Simulation summary

crystal & space group & system & theory & remark & result & experimental value \\
\hline
Mg$_4$Sb$_2$Se & No. 123 & at the lattice parameters of Mg$_4$As$_2$Se & r2SCAN meta-GGA & - & near-Fermi-level density of states (DOS, window half-width ≈ 0.2 eV) 0.333 states/eV per atom & - \\
ordered Cs$_{0.5}$K$_{0.5}$F & No. 123 & - & DFT-LDA & - & conduction-band effective mass 0.48 m0 & - \\
ordered Si$_{0.5}$Ge$_{0.5}$ & No. 51 & biaxially strained by +1.2% in the (100) plane & GFN1-xTB (tight binding) & without LO-TO splitting & highest-frequency Γ mode without LO–TO splitting 424 1/cm & Si0.5Ge0.5 (diamond-type random alloy, Fd-3m): highest zone-centre phonon = 490 cm⁻¹ (film, 300 K, Raman scattering) \\
La$_2$YLuO$_6$ & No. 156 & biaxially strained by -3% in the (0001) plane & DFT (PBEsol) & - & m$_h$* (harmonic average over directions) 1.436 m0; E(ε) − E(0) 21.22 meV atom⁻¹; avg. in-plane stress (+ = tension) -8.140 GPa & - \\
ordered Ti$_{0.5}$Hf$_{0.5}$ & No. 25 & - & DFT (PBEsol) & - & average volume per atom 19.1 Å³ per atom & - \\
AgSbSn$_2$O$_6$ & No. 146 & - & TPSS & doubtful: it includes the strain energy of another functional's geometry & formation energy per atom -1.32 eV per atom & - \\
ordered Ge$_{0.5}$Si$_{0.5}$O$_2$ & No. 166 & - & DFT (PBE) & - & lattice parameter a 5.438 Å; c-axis length 26.97 Å; density 2.376 g/cm³; average nearest-neighbor distance 1.660 Å & - \\
ordered Sn$_{0.75}$Si$_{0.25}$ & No. 115 & under uniaxial strain of +0.8% in the [110] direction & MS2 & - & average volume per atom 30.9 Å³ per atom & - \\
Mg2Zn3O5 & Cm & -1.5% biaxial strain in the (001) plane & DFT (PBE) & - & conduction-band effective mass 0.24 m0 & - \\
Nb2Mo2Se7Te & Pm & - & GFN1-xTB (tight binding) & doubtful: it relaxed to a cell whose proportions differ from the given one's by over 8% & bulk modulus K 56 GPa & - \\
In$_3$Cu$_5$O$_4$ & No. 8 & - & rev-vdW-DF2 & doubtful & near-Fermi-level density of states (DOS, window half-width ≈ 0.4 eV) 0.209 states/eV per atom & - \\
V$_2$SeP & No. 187 & - & r2SCAN meta-GGA & - & calculated band gap 0.00 eV & - \\
TiSSe & No. 156 & - & PBE+D3(BJ) & - & density 4.553 g/cm³; average nearest-neighbor distance 2.449 Å; lattice parameter a 3.415 Å; c-axis length 5.738 Å; avg. NN distance at the Ti site (6 neighbors) 2.476 Å & - \\
GeSi3O8 & Pmmm & at 15 GPa & GW (G₀W₀@PBEsol) & - & calculated band gap 7.51 eV & - \\
CuNbO$_3$ & No. 167 & under uniaxial strain of -2.4% in the [1$\bar{1}$00] direction & PET-OMat-S (machine-learned potential) & - & E(ε) − E(0) 3.320 meV atom⁻¹; σ (uniaxial, tension positive) -3.923 GPa & - \\
Mg$_5$HgTe$_6$ & No. 156 & at the lattice parameters of Cd$_5$HgTe$_6$ & HSE06@PBE & - & calculated minimum vertical band gap 1.671 eV & - \\
TaWTe$_8$ & No. 89 & - & DFT-LDA & - & formation energy per atom -0.11 eV per atom & - \\
rock-salt CsH & No. 225 & - & WC & - & calculated band gap 2.19 eV & band gap = 4.4 eV (at zero pressure) \\
GdPtSi$_2$ & No. 71 & - & PBE+U & - & largest atomic spin magnetic moment 6.910 Bohr magnetons & - \\
4H-SiC & - & under uniaxial strain of +0.8% in the [1$\bar{1}$00] direction & non-SCC DFTB (tight binding) & - & average volume per atom 10.6 Å³ per atom & unstrained SiC (R3m): volume = 10.33 Å³/atom (diffraction) \\
GeSnO3 & Amm2 & at 5 GPa & DFT (PBE) & - & lattice parameter a 3.956 Å; cell length b 5.766 Å; c-axis length 5.792 Å; density 6.016 g/cm³; average nearest-neighbor distance 1.970 Å; minimum first-shell distance around Sn 1.992 Å & - \\
ordered Mg$_{0.5}$Hg$_{0.5}$F$_2$ & No. 65 & - & HSE06@PBE & - & calculated band gap 4.08 eV & - \\
CoNiGe$_2$ & No. 31 & under +4.5% shear between [001] and [010] & DFT (PBEsol) & - & near-Fermi-level density of states (DOS, window half-width ≈ 0.2 eV) 0.382 states/eV per atom; E(ε) − E(0) 10.42 meV atom⁻¹; τ$_{shear}$ 5.719 GPa & - \\
FeNi7Ge4O16 & P-1 & - & PBE+U & - & average volume per atom 11.1 Å³ per atom & - \\